DFT results

* rhombohedral titanium niobium carbide (TiNbC₂) in No. 166, (11-20)-oriented surface, film 6.2 angstroms in thickness: DFT-LDA density of states within about 0.2 eV of the Fermi level 0.548 states/eV per atom
* monoclinic Ti-Ni-Al compound Ti₃Ni₃Al₂ in No. 6: DFT (PBEsol) lattice constant a 5.060 Å, lattice constant b 4.170 Å, lattice constant c 5.301 Å, β of the conventional cell 108.2 °
* GaAl2As3 in C2/m: DFT (PBE) density of states within about 0.4 eV of the Fermi level 0.416 states/eV per atom
* orthorhombic titanium niobium germanide (TiNbGe₄) in No. 22, tantalum substitutional on niobium (Ta_{Nb}), doped with 16.7% tantalum: DFT-LDA density of states within about 0.4 eV of the Fermi level 0.362 states/eV per atom
* hexagonal strontium aluminum germanide (SrAlGe) in No. 187: r2SCAN meta-GGA lattice constant a 4.297 Å, lattice constant c 4.780 Å, density 4.067 g/cm³, mean distance to the nearest neighbour 2.802 Å, mean distance from Al to its 3 nearest neighbours 2.481 Å [measured: a = 4.304, c = 4.741 Å (experimental lattice constant quoted from Evans et al.)]
* hexagonal Hf-Li-Ga compound HfLiGa (11-20) in No. 187, film 6.6 angstroms in thickness: DFT (PBEsol) (remark: doubtful: it includes the strain energy of another functional's geometry) surface energy 1.61 J/m²
* rhombohedral indium gallium sulfide (In₃GaS₆) in No. 146: rVV10 (remark: doubtful: it includes the strain energy of another functional's geometry) formation energy -0.65 eV per atom
* CaCd2P2 in P-3m1: PBEsol+D3(BJ) (remark: doubtful: it includes the strain energy of another functional's geometry) formation energy -0.57 eV per atom
* Cr2GaC MAX phase in P63/mmc, (10-10) surface, 12.3 Å film: MACE-MPA-0 (machine-learned potential) surface energy 2.43 J/m²
* monoclinic WZnSr₂O₆ (010), film 11.2 angstroms in thickness: r2SCAN meta-GGA electron affinity 3.76 eV
* tetragonal titanium tantalum carbide (TiTaC₂) in No. 123, (110)-oriented surface, film 8.8 angstroms in thickness: r2SCAN meta-GGA density of states within about 0.2 eV of the Fermi level 0.213 states/eV per atom
* rhombohedral MgPbSeTe (11-20) in No. 160, film 4.3 angstroms in thickness: DFT (PBE) surface energy 0.16 J/m²
* TiVC2 in P4/mmm, (110) surface, 16.8 Å film: r2SCAN meta-GGA surface energy 1.41 J/m²
* orthorhombic SnSeS (110) in No. 74, film 10.6 angstroms in thickness: revPBE+D3(BJ) ionization potential 5.66 eV
* cubic Al-Co-Ru compound Al₄Co₃Ru in No. 229: PET-MAD-S 1.6 (machine-learned potential) volume 11.9 Å³ per atom
* Mo₂WCrAs₄I₄, free-standing 2D crystal: DFT-LDA (remark: doubtful: the cell and its end members may not have kept one structure) energy of mixing from WMoAs2I2 and CrMoAs2I2 as such sheets 7.026 meV/atom